- In2Sc2YN5 [I4mm], (110) face, 7.0 Å film: DFT-PBE ionization energy 3.84 eV
- Mg2CaSb2 [P-3m1], (0001) face, 22.4 Å film: DFT-PBEsol ionization energy 3.88 eV
- CdCl2, substitutional S on the Cl site in a sheet, 1 in 24: DFT (LDA) ionization energy 7.46 eV
- wurtzite AlAs [P6_3mc], (10-10) face, 6.9 Å film: DFT (LDA) ionization energy 5.58 eV; vs measured: AlAs (F-43m): ionisation energy = 6 eV
- SnZnO3 [C2/m], (100) face, 6.3 Å film: HSE06@PBE ionization energy 7.61 eV
- GaCuSSe [Cc], (010) face, 11.5 Å film: DFT-PBE ionization energy 5.21 eV
- ScIn2N3 [Cmc21], (100) surface, 16.0 Å film: DFT-PBE ionization energy 5.39 eV
- MoSSe [P-3m1], nanosheet, 4 layers: LDA+SOC ionization energy 5.53 eV
- Zn5S4Se [Cm], (010) surface, 3.8 Å film: DFT-PBE ionization energy 6.00 eV
- LaSi2NbO8 [I-4m2], (100) face, 10.3 Å film: DFT-PBEsol ionization energy 6.97 eV
- clausthalite (PbSe), (001) face, 15.3 Å film: DFT-r2SCAN ionization energy 4.49 eV
- CdMgSe2 [R3m], (11-20) face, 8.5 Å film: DFT-r2SCAN ionization energy 6.32 eV
- rutile HfO2, (100) face, 9.6 Å film: DFT-PBEsol ionization energy 7.73 eV
- CdSe, thin film exposing the (10-10) face, about 11 Å thick, with S for the outermost Se: DFT-PBE ionization energy 5.90 eV
- VTaO5 [P2_1/m], (010) face, 5.6 Å film: DFT-r2SCAN ionization energy 7.25 eV
- NaKTe [Pnma], (001) face, 18.8 Å film: DFT-PBE ionization energy 3.56 eV
- θ-Al2O3 [C2/m], (110) surface, 11.4 Å film: vdW-DF-cx ionization energy 6.58 eV
- vacancy-ordered double perovskite SnCs2Cl6, (110) face, 3.7 Å film: HSE06@PBE ionization energy 8.04 eV
- Rh2O3 [R-3c], (0001) face, 9.3 Å film: HSE06@PBE ionization energy 6.02 eV
- Zn5SeTe4 [Imm2], (100) face, 8.5 Å film: DFT-PBEsol ionization energy 5.28 eV
- GaSc2N3 [P-3m1], (10-10) face, 8.2 Å film: PW91 ionization energy 4.02 eV
- In3P2As [Imm2], (010) face, 18.9 Å film: revTPSS ionization energy 5.01 eV
- MgZn5O6 [P31m], (10-10) surface, 4.9 Å film: PBE+D3(BJ) ionization energy 6.24 eV
- zinc-blende GaP [F-43m], (110) surface, 3.9 Å film: DFT (LDA) ionization energy 5.70 eV; vs measured: ionisation energy = 6.01 eV ((110) face)
- In2GaAl2As5 [Cm], (010) surface, 4.1 Å film: HSE06@PBE ionization energy 5.70 eV
- tetragonal ZrOS [P4/nmm], (100) face, 9.0 Å film: HSE06@PBE ionization energy 6.48 eV
- Zn2SSe [P3m1], (11-20) face, 5.9 Å film: DFT-r2SCAN ionization energy 6.35 eV
- GaInSeTe [Cm], nanosheet, 2 layers: HSE06@PBE ionization energy 5.50 eV
- Cd2SnO4 [Pbam], (010) surface, 10.0 Å film: PBE+D3 ionization energy 5.95 eV
- rock-salt PbTe [Fm-3m], (001) surface, 12.9 Å film: SCAN ionization energy 4.64 eV; vs measured: PbTe (Fm-3m): ionisation energy = 5 eV (photoemission threshold)
- BN [P-6m2], nanosheet, 5 layers: DFT (LDA) ionization energy 6.05 eV
- In2GaSb2As [Cm], (010) surface, 6.7 Å film: DFT-PBE ionization energy 4.73 eV